Simulation summary

Q: What does r2SCAN meta-GGA give for tetragonal Cu2CdGeSe4 (-0.75% biaxial strain in the (110) plane)?
A: The volume is 22.9 Å³ per atom.

Task: estimate the HSE06@PBE result for SnHfO2S (space group P4/mmm) (at 2 GPa).
Answer: calculated band gap 1.21 eV

As measured, unstrained WP (Pnma) has a volume of 14.39 Å³/atom (diffraction).
Task: estimate the DFT (PBE) result for the tungsten phosphide WP (space group P-6m2, hexagonal) (+3% biaxial strain in the (0001) plane).
Answer: volume 15.2 Å³ per atom

Task: estimate the DFT (PBEsol) result for the yttrium bismuth vanadium oxide YBiV2O8 (space group I-4m2, tetragonal) (-1.5% biaxial strain in the (110) plane).
Answer: volume 13.6 Å³ per atom

Q: What does MACE-MPA-0 (machine-learned potential) give for the tantalum niobium nitride TaNbN (space group Cm, monoclinic)?
A: The volume is 13.7 Å³ per atom.

Task: estimate the DFT (PBE) result for the gallium aluminum antimonide GaAlSb2 (space group P3m1, trigonal) (remark: doubtful: the gap is so narrow that the bands may be crossed or inverted).
Answer: calculated smallest direct gap 0.065 eV

Q: What does DFT (PBE) give for the yttrium scandium indium nitride YSc2In2N5 (space group Immm, orthorhombic)?
A: The hole mass (harmonic mean over directions) is 0.427 m_e.

Task: estimate the PBE+D3(BJ) result for TiW2NbS8 (space group P3m1) (+2% biaxial strain in the (0001) plane, other dimensions held).
Answer: density of states within about 0.4 eV of the Fermi level 0.313 states/eV per atom, energy relative to the unstrained cell 10.87 meV/atom and mean in-plane stress, positive in tension 4.928 GPa

In the lab, KBr (Fm-3m) shows a highest zone-centre phonon of 115 cm⁻¹ (film, far-infrared transmission).
Task: estimate the BLYP result for the potassium bromide KBr (space group F-43m, cubic) (remark: without LO-TO splitting).
Answer: top optical phonon 108 cm⁻¹

Q: What does r2SCAN meta-GGA give for TaNbCN (space group Pm, monoclinic) (-3% uniaxial strain along [100])?
A: The calculated band gap is 0.00 eV.

Task: estimate the DFT (PBE) result for Ta2Co (space group I4/mcm) (+2% biaxial strain in the (001) plane, other dimensions held).
Answer: density of states within about 0.2 eV of the Fermi level 0.931 states/eV per atom and mean in-plane stress, positive in tension 9.523 GPa

Task: estimate the DFT (PBE) result for the magnesium gallium phosphide Mg3GaP (space group Pm-3m, cubic).
Answer: bulk modulus 41 GPa

When ScRe2 (P63/mmc) is measured, the volume is 17.23 Å³/atom (diffraction).
Q: What does DFT (PBE) give for C14 Laves phase ScRe2?
A: The volume is 17.3 Å³ per atom.

Q: What does rigid-ion Morse (force field) give for Ba2ZrSnO6 (space group P4/mmm) (+1% biaxial strain in the (001) plane)?
A: The volume is 14.6 Å³ per atom.

Q: What does PW91 give for the lead calcium fluoride PbCaF4 (space group R-3m, rhombohedral)?
A: The calculated band gap is 4.61 eV.

Task: estimate the PBE+SOC result for the gallium aluminum indium nitride GaAlInN3 (space group P3m1, trigonal).
Answer: hole mass (harmonic mean over directions) 0.711 m_e

As measured, unstrained MnFeCoSn (alloy, F-43m) has a saturation moment per atom of 1.01 μB (SQUID magnetometry).
Q: What does DFT (PBEsol) give for the Mn-Fe-Co-Sn compound MnFeCoSn (space group F-43m, cubic) (on the lattice of MnFeCoGa)?
A: The net moment is 1.01 μB per atom.

Task: estimate the PET-OMat-S+D3(BJ) (machine-learned potential) result for tetradymite-type Sb2SeTe2 (space group R-3m) (+1.5% biaxial strain in the (0001) plane).
Answer: energy relative to the unstrained cell 0.359 meV/atom and mean in-plane stress, positive in tension 0.123 GPa

Task: estimate the EAM (force field) result for Fe4Co2PtNi (space group C2/m).
Answer: bulk modulus 157 GPa

Task: estimate the DFT-LDA result for NbWSe3Te (space group P3m1, trigonal).
Answer: volume 21.2 Å³ per atom

Q: What does PET-MAD-S 1.6 (machine-learned potential) give for the vanadium tungsten nitride V2W5N7 (space group Amm2, orthorhombic)?
A: The shear modulus (Hill average) is 147.6 GPa and the Young's modulus (Hill average) is 385.5 GPa.

Q: What does DFT (PBEsol) give for Pd3Pt3GeSi2 (space group P-6, hexagonal)?
A: The volume is 14.5 Å³ per atom.

Task: estimate the SevenNet-0 (machine-learned potential) result for the strontium hafnium ruthenium oxide Sr2HfRuO6 (space group P4/mmm, tetragonal).
Answer: bulk modulus 157 GPa

Q: What does MACE-MPA-0+D3(BJ) (machine-learned potential) give for InGa4P3As2 (space group R3m, rhombohedral) (-1% biaxial strain in the (10-10) plane)?
A: The energy relative to the unstrained cell is 1.983 meV/atom and the mean in-plane stress, positive in tension is -1.429 GPa.

Q: What does HSE06@PBE give for the indium aluminum oxide InAlO3 (space group R3c, rhombohedral) (+2% biaxial strain in the (0001) plane)?
A: The calculated smallest direct gap is 3.803 eV.

Task: estimate the PBE+U result for the cesium vanadium oxide CsV3O8 (space group P2_1/m, monoclinic).
Answer: energy of formation -2.38 eV per atom

Q: What does PET-OMat-S (machine-learned potential) give for FePt2Ni3 (space group P4/mmm) (+1% biaxial strain in the (001) plane)?
A: The volume is 12.8 Å³ per atom.

In experiments on LaCrO3 (Pnma), the volume is 11.68 Å³/atom (11 K, diffraction).
Q: What does DFT (PBE) give for LaCrO3 (space group Pnma) (no spin)?
A: The volume is 11.5 Å³ per atom.

In the lab, unstrained AlTaO4 (alumotantite, Pbcn) shows a density of 7.47 g/cm³.
Q: What does DFT (PBE) give for AlTaO4 (space group I41md) (+3% biaxial strain in the (001) plane)?
A: The lattice constant a is 6.730 Å, the lattice constant c is 5.862 Å, the density is 6.802 g/cm³, the mean distance to the nearest neighbour is 1.928 Å, the shortest distance from O to its first shell of neighbours is 1.915 Å and the longest distance from O to its first shell of neighbours is 2.062 Å.

Task: estimate the DFT (PBEsol) result for the gallium aluminum nitride Ga2AlN3 (space group P3m1, trigonal) (-0.5% biaxial strain in the (0001) plane).
Answer: mean electron mass 0.23 electron masses

Measurements on Bi2Te3 (R-3m) find a highest zone-centre phonon of 133 cm⁻¹ (rhombohedral, 300 K, Raman).
Q: What does DFT-LDA give for the bismuth telluride Bi2Te3 (space group R-3m, rhombohedral) (remark: without LO-TO splitting)?
A: The top optical phonon is 141 cm⁻¹.

Task: estimate the DFT (PBE) result for perovskite CsCaCl3 (+3% biaxial strain in the (110) plane).
Answer: energy relative to the unstrained cell 7.538 meV/atom and mean in-plane stress, positive in tension 1.177 GPa